Crystal  Symmetry  System  Functional  Remark  Result  experiment
G-phase Nb6Co16Ge7  -  -  r2SCAN meta-GGA  -  volumetric mass density 9.09 g cm⁻³; energy relative to the most stable decomposition products 111 meV atom⁻¹; E_coh per atom 5.09 eV atom⁻¹; DOS at the Fermi level 0.44 per eV per atom  -
Fe8In2Si  C2/m  -  r2SCAN meta-GGA  -  total magnetic moment per atom 1.87 Bohr magnetons per atom  -
monoclinic TbTaO4  C2/c  (010) face  r2SCAN meta-GGA  -  E_surf 0.83 J/m²  -
rhombohedral NiSnF6  R-3  -  r2SCAN+U  -  bulk modulus K 30 GPa  -
tetragonal Hg2Cd3SeS4  I-4m2  -  AMSET (on HSE06's bands)  -  μn (photodiode) 336.0 cm²/Vs; mobility μp of holes in the photodiode material 11.5 cm²/Vs  -
rhombohedral NaY(SeO3)2  R3  -  r2SCAN+rVV10  -  volumetric mass density 4.12 g cm⁻³; energy relative to the most stable decomposition products 83 meV atom⁻¹; E_coh per atom 4.67 eV atom⁻¹  NaY(SeO3)2 (Pna21): density = 4.132 g/cm³ (single crystal, calculated from X-ray cell, X-ray diffraction)
La2Sn2O7 pyrochlore  -  gap: HSE06, wavelength: 589, thickness: 500  r2SCAN with independent particles and HSE06's gap, where absorption reaches 1 per μm  0.49 eV above the gap  photon energy at which the absorption coefficient reaches 1 μm⁻¹ 4.89 eV  -
tetragonal LuAsO4  I41/a  -  r2SCAN meta-GGA  -  bulk modulus K 170 GPa  -
monoclinic InB3O6  C2  -  HSE06 hybrid DFT  -  calculated band-gap energy 5.27 eV  -
Ti2Rh6H  Fm-3m  -  r2SCAN meta-GGA  -  formation enthalpy -0.63 eV atom⁻¹  -
LaCu2In2  P4/nmm  (113) surface  r2SCAN+rVV10  -  E_surf 1.30 J/m²  -
monoclinic HfNi3Ge2  C2/m  -  r2SCAN meta-GGA  -  proportion of the positive part of the thermal expansion coefficient α at 300 K cancelled by phonons with Grüneisen parameter γ < 0, from the r2SCAN functional 3 %; mean linear thermal expansion coefficient at 300 K within the full quasi-harmonic approximation (r2SCAN) 11.0 ppm/°C  -
monoclinic double perovskite Sr2YNbO6  -  (11-1) face  r2SCAN meta-GGA  -  E_surf 1.16 J/m²  -
tetragonal SrNdAlO4  I4mm  (110) face  r2SCAN+rVV10  4f levels left out  ionization energy 5.83 eV  -
hexagonal Sc3GaN2  P63/mmc  -  r2SCAN meta-GGA  -  modulus of rigidity (G) 101 GPa; E 244 GPa  -
tetragonal Pt2AlO6  P42/mnm  -  r2SCAN meta-GGA  -  volumetric mass density 9.32 g cm⁻³; energy relative to the most stable decomposition products -19 meV atom⁻¹; E_coh per atom 4.91 eV atom⁻¹; DOS at the Fermi level 0.37 per eV per atom  -
tetragonal Ca10Bi4O3  I4/mmm  -  r2SCAN+rVV10  -  bulk modulus K 49 GPa  -
orthorhombic MgB4  Pnma  -  DD-r2SCANH  -  DD-r²SCANH direct–fundamental gap difference Eg,dir − Eg 0.44 eV  -
Na2Zn2O3  P21/c  -  r2SCAN meta-GGA  -  total magnetic moment per atom 0.00 Bohr magnetons per atom  -
rhombohedral CdAlSbTe  R3m  -  r2SCAN+rVV10  -  lattice thermal conductivity along the a axis at 300 K from the Boltzmann transport equation with r2SCAN 9.03 W m-1 K-1; lattice thermal conductivity along the b axis at 300 K (BTE, r2SCAN) 9.03 W m-1 K-1; κph ∥ c (300 K, BTE, r2SCAN) 6.47 W m-1 K-1; phonon mean free path at 50% cumulative lattice thermal conductivity at 300 K (BTE, r2SCAN) 53.0 nm; r2SCAN-BTE orientationally averaged lattice thermal conductivity at 300 K in the isotopically pure limit 8.33 W m-1 K-1; four-phonon contribution to the total scattering rate of heat-carrying phonons at 300 K (BTE, r2SCAN) 21.6 %  -
rhombohedral Dy4P3  R-3m  (0001) face  r2SCAN meta-GGA  -  work function 3.99 eV  -
Ga4SnAs2Se  I-42m  (110) surface  r2SCAN+rVV10  -  E_surf 0.72 J/m²  -
tetragonal Tb2SeS  I41/amd  -  DFT-LDA  -  spin-fluctuation contribution μs to the electron-electron repulsion 0.06  -
MnAl2Si  P42/mnm  gap: own, wavelength: 365, period: 100, width: 30, height: 150  Meep, on r2SCAN with the gap of VASP's r2SCAN  -  wire-grid PER at 365 nm 51.7 dB; transmission of the wire grid at 365 nm 59 %  -
rhombohedral Li3Sc5Se8  R-3m  -  r2SCAN meta-GGA  -  average volume per atom 20.3 Å^3/atom  -
Zr3Ni4Ge4  Immm  -  r2SCAN meta-GGA  -  modulus of rigidity (G) 96 GPa; E 242 GPa  -
Bi4Si3O12  I-43d  -  an optimally tuned hybrid with spin-orbit coupling  -  calculated band-gap energy 5.55 eV  optical gap = 4.35 eV (single crystal, transmission cut-off wavelength)
hexagonal Hf6RePb2  P-62m  -  r2SCAN+rVV10, from the optical spectrum  -  plasma frequency of the Drude term 3.42 eV  -
rhombohedral Th2C  R-3m  -  Ziman's formula (on r2SCAN's electron-phonon coupling, with PBEsol's spin-orbit correction)  -  temperature coefficient of the phonon-limited resistivity at 300 K (r2SCAN, with any spin-orbit correction) 0.366 % per K  -
monoclinic LaAuO3  P21/c  -  HSE06 hybrid DFT  -  calculated lowest direct bandgap 3.62 eV; calculated Eg^SOC 3.58 eV  -
orthorhombic LiCaP  Pnma  (013) face  r2SCAN meta-GGA  -  E_surf 0.94 J/m²  -
CuHf4N3  R-3m  -  r2SCAN+rVV10  -  volumetric mass density 13.02 g cm⁻³; energy relative to the most stable decomposition products 88 meV atom⁻¹; E_coh per atom 7.14 eV atom⁻¹; DOS at the Fermi level 0.25 per eV per atom  -